DFT results

We ran SevenNet-l3i5 (machine-learned potential) on Hg substituting for Cd (site 3 of 3) in CdZnTe2 (P3m1) (1 in 12) and found that its ΔE_sub is 0.6 eV. We ran GGA-PBEsol on the (001) surface of WMo (Imma) (17.8 Å film) and found that its work function Φ is 4.8 eV. We ran RPBE on a neutral Si-site vacancy (4-fold site) in Si2CGe (R3m, no. 160) (supercell size: 28 atoms, reference: pure elements) (remark: doubtful: it includes the strain energy of another functional's geometry) and found that its energy of formation is -3.3 eV. When a (11-20)-oriented surface of ScCu2N2I (P-6m2, no. 187) (4.8 Å thick) is calculated with DFT-LDA (remark: doubtful: it includes the strain energy of another functional's geometry), the surface energy σ is 0.9 J/m2. We ran vdW-DF2 on a two-dimensional crystal of silicon diphosphide (Pbam, no. 55) (1 monolayer) and found that its theoretical lowest direct band-gap energy E_dir is 1.597 eV. Measurements on bulk SiP2 (Pbam) find an optical gap of 1.89 eV (300 K, optical absorption). We ran GGA-PBEsol on a neutral Al-site vacancy (site 1 of 2) in Ga2AlP3 (P3m1, no. 156) (36-site supercell) (remark: doubtful) and found that its total spin moment per cell is 0.105 μ_B and its maximum local spin moment is 0.017 μ_B. When CoNiSi4 (C2/m, no. 12) is calculated with GFN1-xTB (tight binding), the cell volume per atom is 14 Å³/atom. When GaAl2PAs2 (P3m1) is calculated with GGA-PBE, the cell volume per atom is 23 Å³/atom. When In2Al2Se3S3 (C2) is calculated with GGA-PBEsol, the electron effective mass m* is 0.09 m₀. We ran r2SCAN+SOC on a (010) film of W2GeSi3 (about 12 Å thick ({110} on the underlying tetragonal axes), with Pt for the outermost Ge) and found that its work function Φ is 4.8 eV. When a (10-10)-oriented surface of 2H-aluminum nitride (13.6 Å thick) is calculated with r²SCAN (remark: doubtful: it includes the strain energy of another functional's geometry), the surface energy σ is 2.4 J/m2. When neutral Rh on the Na site in Na2LiRh3O6 (C2/m, no. 12) (supercell size: 36 atoms, reference: pure elements) is calculated with r2SCAN+D3(BJ) (remark: doubtful: it includes the strain energy of another functional's geometry), the energy of formation is 4.9 eV.